Simulation summary

Calculations on PbTe<sub>2</sub> in Pa-3, no. 205 with r2SCAN+rVV10 yield a dE_g/dP of -103 meV/GPa, a calculated hydrostatic deformation potential of the gap (dE_g/dlnV) of 3.60 eV, a calculated rate of change of the minimum vertical gap with the natural logarithm of volume of 4.90 eV and a B of 35.0 GPa.
Calculations on Ba2CuGaS4 in P21/m with DFT (r2SCAN) yield a dE_g/dP of -45.1 meV/GPa, a calculated hydrostatic deformation potential of the gap (dE_g/dlnV) of 2.46 eV, a calculated rate of change of the minimum vertical gap with the natural logarithm of volume of 2.52 eV and a B of 54.4 GPa.
With DFT (r2SCAN), we obtain for Ca<sub>4</sub>GeN<sub>4</sub> in P2<sub>1</sub>/c, no. 14 a dE_g/dP of 24.2 meV/GPa, a calculated hydrostatic deformation potential of the gap (dE_g/dlnV) of -2.18 eV, a calculated rate of change of the minimum vertical gap with the natural logarithm of volume of -2.18 eV and a B of 90.2 GPa.
Calculations on Y2Zr2O7 in Fd-3m with DFT (r2SCAN) yield a dE_g/dP of -12.3 meV/GPa, a calculated hydrostatic deformation potential of the gap (dE_g/dlnV) of 2.18 eV, a calculated rate of change of the minimum vertical gap with the natural logarithm of volume of 2.51 eV and a B of 177 GPa.
With DFT (r2SCAN), we obtain for CuCo4FeSe8 in F-43m a dE_g/dP of -6.4 meV/GPa, a calculated hydrostatic deformation potential of the gap (dE_g/dlnV) of 0.61 eV, a calculated rate of change of the minimum vertical gap with the natural logarithm of volume of 1.35 eV, a fractional change in magnetic moment per fractional change in volume of 0.72 and a B of 95.1 GPa.
Calculations on Co<sub>2</sub>As<sub>2</sub>O<sub>5</sub> in P-1, no. 2 with r2SCAN+U yield a dE_g/dP of 12.2 meV/GPa, a calculated hydrostatic deformation potential of the gap (dE_g/dlnV) of -0.51 eV, a calculated rate of change of the minimum vertical gap with the natural logarithm of volume of -0.50 eV, a fractional change in magnetic moment per fractional change in volume of 0.01 and a B of 41.7 GPa.
Calculations on Sr2NbO3N in Cmcm with DFT (r2SCAN) yield a dE_g/dP of -3.4 meV/GPa, a calculated hydrostatic deformation potential of the gap (dE_g/dlnV) of 0.45 eV, a calculated rate of change of the minimum vertical gap with the natural logarithm of volume of 0.47 eV and a B of 133 GPa.
Calculations on EuPb<sub>2</sub>I<sub>6</sub> in R-3m, no. 166 with r2SCAN+rVV10 yield a dE_g/dP of 102 meV/GPa, a calculated hydrostatic deformation potential of the gap (dE_g/dlnV) of -1.38 eV, a calculated rate of change of the minimum vertical gap with the natural logarithm of volume of -1.38 eV, a fractional change in magnetic moment per fractional change in volume of -0.01 and a B of 13.6 GPa.
Calculations on Mo<sub>5</sub>Cu<sub>4</sub>O<sub>17</sub> in P-1, no. 2 with DFT (r2SCAN) yield a dE_g/dP of -19.7 meV/GPa, a calculated hydrostatic deformation potential of the gap (dE_g/dlnV) of 1.64 eV and a B of 82.9 GPa.
With r2SCAN+rVV10, we obtain for claudetite (As<sub>2</sub>O<sub>3</sub>) a dE_g/dP of -81.3 meV/GPa, a calculated hydrostatic deformation potential of the gap (dE_g/dlnV) of 1.77 eV, a calculated rate of change of the minimum vertical gap with the natural logarithm of volume of 2.03 eV and a B of 21.7 GPa. In experiments on it, the bulk modulus is 21 GPa (synchrotron powder diffraction in helium to 30 GPa).
Calculations on SrHg2O2Cl2 in P21/c with DFT (r2SCAN) yield a dE_g/dP of -13.2 meV/GPa, a calculated hydrostatic deformation potential of the gap (dE_g/dlnV) of 0.60 eV, a calculated rate of change of the minimum vertical gap with the natural logarithm of volume of 0.85 eV and a B of 45.3 GPa.
Calculations on cubic CsSnBr3 in Pm-3m with r2SCAN+rVV10 yield a dE_g/dP of -252 meV/GPa, a calculated hydrostatic deformation potential of the gap (dE_g/dlnV) of 6.00 eV, a calculated rate of change of the minimum vertical gap with the natural logarithm of volume of 6.00 eV and a B of 23.8 GPa.
With DFT (r2SCAN), we obtain for In<sub>11</sub>Sb<sub>3</sub>O<sub>24</sub> in P1, no. 1 a dE_g/dP of 35.9 meV/GPa, a calculated hydrostatic deformation potential of the gap (dE_g/dlnV) of -6.26 eV, a calculated rate of change of the minimum vertical gap with the natural logarithm of volume of -5.75 eV and a B of 174 GPa.
Calculations on ZnCu<sub>5</sub>O<sub>8</sub> in F-43m, no. 216 with DFT (r2SCAN) yield a dE_g/dP of -1.3 meV/GPa, a calculated hydrostatic deformation potential of the gap (dE_g/dlnV) of 0.24 eV, a calculated rate of change of the minimum vertical gap with the natural logarithm of volume of 0.13 eV, a fractional change in magnetic moment per fractional change in volume of 0.13 and a B of 187 GPa.
With DFT (r2SCAN), we obtain for Zr<sub>2</sub>HfBa<sub>3</sub>O<sub>9</sub> in P-3m1, no. 164 a dE_g/dP of 15.7 meV/GPa, a calculated hydrostatic deformation potential of the gap (dE_g/dlnV) of -2.61 eV, a calculated rate of change of the minimum vertical gap with the natural logarithm of volume of -1.37 eV and a B of 166 GPa.
With DFT (r2SCAN), we obtain for Na<sub>2</sub>CuN<sub>4</sub>O<sub>12</sub> in P2<sub>1</sub>/c, no. 14 a dE_g/dP of 18.5 meV/GPa, a calculated hydrostatic deformation potential of the gap (dE_g/dlnV) of -0.44 eV, a calculated rate of change of the minimum vertical gap with the natural logarithm of volume of -0.05 eV, a fractional change in magnetic moment per fractional change in volume of 0.02 and a B of 23.8 GPa.
With r2SCAN+U, we obtain for NiMgGe<sub>2</sub>O<sub>6</sub> in C2/c, no. 15 a dE_g/dP of 3.7 meV/GPa, a calculated hydrostatic deformation potential of the gap (dE_g/dlnV) of -0.51 eV, a calculated rate of change of the minimum vertical gap with the natural logarithm of volume of -0.51 eV, a fractional change in magnetic moment per fractional change in volume of 0.01 and a B of 135 GPa.
With r2SCAN+rVV10, we obtain for CdMg<sub>2</sub>SeS<sub>2</sub> in Cmc2<sub>1</sub>, no. 36 a dE_g/dP of 68.8 meV/GPa, a calculated hydrostatic deformation potential of the gap (dE_g/dlnV) of -4.00 eV, a calculated rate of change of the minimum vertical gap with the natural logarithm of volume of -4.00 eV and a B of 58.1 GPa.
Calculations on KIO3 in R3c with DFT (r2SCAN) yield a dE_g/dP of -89.3 meV/GPa, a calculated hydrostatic deformation potential of the gap (dE_g/dlnV) of 2.15 eV, a calculated rate of change of the minimum vertical gap with the natural logarithm of volume of 2.15 eV and a B of 24.1 GPa.
Calculations on C13H16N2O3 in P-1 with r2SCAN+rVV10 yield a dE_g/dP of -88.7 meV/GPa, a calculated hydrostatic deformation potential of the gap (dE_g/dlnV) of 1.30 eV, a calculated rate of change of the minimum vertical gap with the natural logarithm of volume of 0.90 eV and a B of 14.6 GPa.
Calculations on ScInSnF6 in P3m1 with r2SCAN+rVV10 yield a dE_g/dP of -222 meV/GPa, a calculated hydrostatic deformation potential of the gap (dE_g/dlnV) of 3.75 eV, a calculated rate of change of the minimum vertical gap with the natural logarithm of volume of 2.51 eV and a B of 16.9 GPa.
Calculations on CuFe3(PO4)4 in Pm with r2SCAN+U yield a dE_g/dP of 17.1 meV/GPa, a calculated hydrostatic deformation potential of the gap (dE_g/dlnV) of -0.94 eV, a fractional change in magnetic moment per fractional change in volume of 0.02 and a B of 55.1 GPa.
With DFT (r2SCAN), we obtain for NaLi2BO3 in P21/c a dE_g/dP of 65.5 meV/GPa, a calculated hydrostatic deformation potential of the gap (dE_g/dlnV) of -4.48 eV, a calculated rate of change of the minimum vertical gap with the natural logarithm of volume of -4.84 eV and a B of 68.4 GPa.
Calculations on Al<sub>2</sub>Li<sub>3</sub>Na<sub>3</sub>F<sub>12</sub> garnet with DFT (r2SCAN) yield a dE_g/dP of 104 meV/GPa, a calculated hydrostatic deformation potential of the gap (dE_g/dlnV) of -5.48 eV, a calculated rate of change of the minimum vertical gap with the natural logarithm of volume of -5.84 eV and a B of 52.9 GPa.
Calculations on B7 H8 O16 Sm1 in P-1 with r2SCAN+rVV10 (remark: 4f levels left out) yield a dE_g/dP of 133 meV/GPa, a calculated hydrostatic deformation potential of the gap (dE_g/dlnV) of -4.55 eV, a calculated rate of change of the minimum vertical gap with the natural logarithm of volume of -4.58 eV and a B of 34.2 GPa.
With DFT (r2SCAN), we obtain for ScBa<sub>2</sub>SbO<sub>6</sub> in Fm-3m, no. 225 a dE_g/dP of 59.6 meV/GPa, a calculated hydrostatic deformation potential of the gap (dE_g/dlnV) of -9.17 eV, a calculated rate of change of the minimum vertical gap with the natural logarithm of volume of -9.22 eV and a B of 154 GPa.
Calculations on Sr2Ru7O18 in P-1 with DFT (r2SCAN) yield a dE_g/dP of -4.6 meV/GPa, a calculated hydrostatic deformation potential of the gap (dE_g/dlnV) of 0.56 eV, a calculated rate of change of the minimum vertical gap with the natural logarithm of volume of 0.63 eV, a fractional change in magnetic moment per fractional change in volume of 0.28 and a B of 123 GPa.
With DFT (r2SCAN), we obtain for AgPF<sub>6</sub> in R-3, no. 148 a dE_g/dP of 14.2 meV/GPa, a calculated hydrostatic deformation potential of the gap (dE_g/dlnV) of -0.29 eV, a calculated rate of change of the minimum vertical gap with the natural logarithm of volume of -0.26 eV and a B of 20.2 GPa.
With r2SCAN+rVV10, we obtain for HgK<sub>4</sub>P<sub>2</sub> in R-3m, no. 166 a dE_g/dP of 121 meV/GPa, a calculated hydrostatic deformation potential of the gap (dE_g/dlnV) of -2.33 eV, a calculated rate of change of the minimum vertical gap with the natural logarithm of volume of -2.57 eV and a B of 19.2 GPa.
Calculations on BiSbO<sub>3</sub> in Pnnm, no. 58 with r2SCAN+rVV10 yield a dE_g/dP of -57.3 meV/GPa, a calculated hydrostatic deformation potential of the gap (dE_g/dlnV) of 1.79 eV, a calculated rate of change of the minimum vertical gap with the natural logarithm of volume of 1.71 eV and a B of 31.3 GPa.
Calculations on GaLaSrO<sub>4</sub> in I4mm, no. 107 with DFT (r2SCAN) yield a dE_g/dP of -4.5 meV/GPa, a calculated hydrostatic deformation potential of the gap (dE_g/dlnV) of 0.70 eV, a calculated rate of change of the minimum vertical gap with the natural logarithm of volume of 0.12 eV and a B of 155 GPa.
With DFT (r2SCAN), we obtain for ZnBa<sub>2</sub>B<sub>6</sub>O<sub>12</sub> in P-1, no. 2 a dE_g/dP of 81.6 meV/GPa, a calculated hydrostatic deformation potential of the gap (dE_g/dlnV) of -2.65 eV, a calculated rate of change of the minimum vertical gap with the natural logarithm of volume of -2.97 eV and a B of 32.5 GPa.